Crystal, Symmetry, Theory, Result, experimental value
Ga4AgPt3La2, P-4m2, r2SCAN meta-GGA, average Bader charge of La 1.65 e; average Bader charge of Pt -1.42 e; average Bader charge of Ag -0.38 e; average Bader charge of Ga 0.34 e, -
KNiIO6, P312, r2SCAN meta-GGA, electron effective mass in the ab plane 3.6 mₑ; electron effective mass along the c axis 29 mₑ, -
CH6N6O5, P-1, r2SCAN+rVV10, average Bader charge of C 1.74 e; average Bader charge of H 0.52 e; average Bader charge of O -0.56 e; average Bader charge of N -0.35 e, -
Rb5PdAuO2, P4/mmm, r2SCAN+rVV10, unscreened Drude plasma energy 0.61 eV; minimum Drude plasma frequency over polarization directions 0.34 eV; percentage of solar radiation absorbed by an opaque slab 84 %; visible transmittance T_vis at a film thickness of 10 nm 84 %; hyperbolic bandwidth 0.00 eV; avg. Im ε_inter for λ from 800 to 2500 nm 1.1, -
PdBa6P2, C2/m, r2SCAN+rVV10, G 6.2 GPa; Young modulus 16.2 GPa; Poisson's coefficient ν 0.30; ρ_calc 3.85 g/cm³; incompressibility K 13.0 GPa; universal elastic anisotropy (AU) 2.1, -
C5H4Cl2Cu3N3, P21/m, r2SCAN+SOC, spin splitting of the valence band 0.00 meV; valence-band spin-splitting coefficient α 0.00 eV Å; conduction-band spin splitting Δc 0.00 meV; spin-splitting parameter α of the conduction band 0.00 eV Å, -
Cu15Ge4, I-43d, r2SCAN meta-GGA, ΔEf 0.0 eV per atom, -
AlSc2YN, P4/mmm, r2SCAN meta-GGA, visible transmittance T_vis at a film thickness of 10 nm 20 %; hyperbolic bandwidth 0.00 eV; avg. Im ε_inter for λ from 800 to 2500 nm 6.5, -
Zn2ScSr, P4/mmm, r2SCAN meta-GGA, ΔEf -0.2 eV per atom, -
VZr4N4, I4/m, r2SCAN meta-GGA, Zr 4d orbital occupancy per atom 2.6; Zr 4d-band center vs. EF (occupied states) -3.72 eV; V 3d orbital occupancy per atom 3.7; V 3d-band center vs. EF (occupied states) -1.76 eV; N 2p orbital occupancy per atom 4.1; N 2p-band center vs. EF (occupied states) -5.28 eV, -
NiPd14Zn, Amm2, r2SCAN meta-GGA, Ni 3d orbital occupancy per atom 8.6; Ni 3d-band center vs. EF (occupied states) -2.32 eV; Pd 4d orbital occupancy per atom 9.3; Pd 4d-band center vs. EF (occupied states) -2.60 eV; Zn 3d orbital occupancy per atom 10; Zn 3d-band center vs. EF (occupied states) -6.99 eV, -
epsilon-silver vanadium oxide, C2/m, HSE06 hybrid DFT, calculated energy band gap 1.9 eV, "Ag2V4O11 (C2/m): band gap = 2.1 eV (nanostructure, UV-vis absorption)"
Ir2Rh4Ni3, C2/m, r2SCAN meta-GGA, DOS at EF with SOC 1.17 per eV per atom; E_coh with spin-orbit coupling 5.27 eV per atom, -
C13H9Fe2NO6S, P-1, r2SCAN+rVV10, mean N Bader volume 12.1 Å³; mean H Bader volume 6.4 Å³; mean Fe Bader volume 9.3 Å³; mean C Bader volume 10.1 Å³; mean O Bader volume 18.9 Å³; mean S Bader volume 22.8 Å³, -
FeEr2C4, Ibam, r2SCAN meta-GGA, Er 5d orbital occupancy per atom 1.9; Er 5d-band center vs. EF (occupied states) -3.96 eV; Fe 3d orbital occupancy per atom 6.8; Fe 3d-band center vs. EF (occupied states) -2.16 eV; C 2p orbital occupancy per atom 3.2; C 2p-band center vs. EF (occupied states) -4.84 eV, -
Hf4PS5, C2/m, r2SCAN meta-GGA, average Bader charge of Hf 2.02 e; average Bader charge of P -1.99 e; average Bader charge of S -1.21 e, -